{"compound": "RaTi2O5", "space_group": "#62", "method": "HSE06 hybrid DFT", "calculated min. direct gap [eV]": 5.13, "ρ_calc [g/cm^3]": 5.63, "energy relative to the most stable decomposition products [meV per atom]": -24}
{"compound": "SrCuP", "space_group": "#194", "method": "HSE06 hybrid DFT", "calculated min. direct gap [eV]": 1.04, "calculated band gap with SOC [eV]": 0.33}
{"compound": "ordered Ta0.5Nb0.5O2", "space_group": "#12", "method": "HSEsol", "calculated min. direct gap [eV]": 1.16, "calculated band gap with SOC [eV]": 0.84, "ρ_calc [g/cm^3]": 7.08, "energy relative to the most stable decomposition products [meV per atom]": 59}
{"compound": "ordered In0.25Ga0.75Sb", "space_group": "#215", "method": "HSE06 hybrid DFT", "calculated min. direct gap [eV]": 0.53, "calculated band gap with SOC [eV]": 0.28, "measured": "In0.25Ga0.75Sb (alloy, F-43m): band gap 0.5 eV (polycrystal, 300 K, electrical and optical)"}
{"compound": "CdZnS2", "space_group": "P-4m2", "method": "HSE06 hybrid DFT", "calculated min. direct gap [eV]": 2.55, "calculated band gap with SOC [eV]": 2.53}
{"compound": "Mg2CdWO6", "space_group": "#146", "method": "HSE06 hybrid DFT", "calculated min. direct gap [eV]": 4.39, "calculated band gap with SOC [eV]": 4.17}
{"compound": "m-hafnium oxide", "method": "HSE06 hybrid DFT", "calculated min. direct gap [eV]": 5.79, "measured": "smallest direct gap 5.61 eV (monoclinic, powder, 300 K, diffuse reflectance)"}
{"compound": "AgSb2S3Cl", "space_group": "#11", "method": "HSE06 hybrid DFT", "calculated min. direct gap [eV]": 1.46, "calculated band gap with SOC [eV]": 1.07}
{"compound": "CaAl2Sb2O7", "space_group": "#155", "method": "HSEsol", "calculated min. direct gap [eV]": 4.60, "ρ_calc [g/cm^3]": 4.20, "energy relative to the most stable decomposition products [meV per atom]": 82}
{"compound": "Sm3ErO6", "space_group": "#206", "method": "HSE06 hybrid DFT", "remark": "4f levels left out", "calculated min. direct gap [eV]": 5.11}
{"compound": "La3GaO6", "space_group": "Cmc21", "method": "r2SCAN meta-GGA", "calculated min. direct gap [eV]": 4.55}
{"compound": "NaInTe2", "space_group": "I4/mcm", "method": "HSE06 hybrid DFT", "calculated min. direct gap [eV]": 1.55, "calculated band gap with SOC [eV]": 1.27}
{"compound": "La2Pt2O7", "space_group": "#227", "method": "HSE06 hybrid DFT", "calculated min. direct gap [eV]": 2.93, "calculated band gap with SOC [eV]": 2.45}
{"compound": "Cu2HgGeSeS3", "space_group": "Cm", "method": "r2SCANh", "calculated min. direct gap [eV]": 0.85, "ρ_calc [g/cm^3]": 5.79, "energy relative to the most stable decomposition products [meV per atom]": 13}
{"compound": "ZnIn2SnP4", "space_group": "#121", "method": "r2SCAN+rVV10", "calculated min. direct gap [eV]": 1.10}
{"compound": "ordered LaTa0.5Nb0.5P2O12S", "space_group": "#1", "method": "HSE06 hybrid DFT", "calculated min. direct gap [eV]": 4.22, "calculated band gap with SOC [eV]": 4.21, "ρ_calc [g/cm^3]": 3.46, "energy relative to the most stable decomposition products [meV per atom]": 58}
{"compound": "elpasolite-type (NH4)2NaAlF6", "method": "HSE06 hybrid DFT", "calculated min. direct gap [eV]": 9.07}
{"compound": "La5V3O7S6", "space_group": "#59", "method": "HSE06 hybrid DFT", "calculated min. direct gap [eV]": 0.38}
{"compound": "TcAlGe", "space_group": "#107", "method": "HSE06 hybrid DFT", "calculated min. direct gap [eV]": 1.64, "calculated band gap with SOC [eV]": 0.94}
{"compound": "Pb2SbI", "space_group": "#166", "method": "HSE06 hybrid DFT", "calculated min. direct gap [eV]": 0.25, "calculated band gap with SOC [eV]": 0.00}
{"compound": "Al2SiTe", "space_group": "#12", "method": "HSE06 hybrid DFT", "calculated min. direct gap [eV]": 0.97, "calculated band gap with SOC [eV]": 0.46}
{"compound": "Zn4Ta2O9", "space_group": "#165", "method": "HSE06 hybrid DFT", "calculated min. direct gap [eV]": 4.90, "calculated band gap with SOC [eV]": 4.80, "ρ_calc [g/cm^3]": 7.73, "energy relative to the most stable decomposition products [meV per atom]": 49}
{"compound": "γ-In2Se3", "space_group": "P61", "method": "r2SCANh", "calculated min. direct gap [eV]": 2.11, "calculated band gap with SOC [eV]": 2.02, "ρ_calc [g/cm^3]": 5.21, "energy relative to the most stable decomposition products [meV per atom]": -23, "measured": "band gap 2.0 eV (γ, approximate), band gap 1.81 eV (γ); In2Se3 (hexagonal): density 5.8 g/cm³ (298 K)"}
{"compound": "orthorhombic dicalcium silicide", "space_group": "#62", "method": "HSE06 hybrid DFT", "calculated min. direct gap [eV]": 0.66, "measured": "band gap 0.9 eV (298 K)"}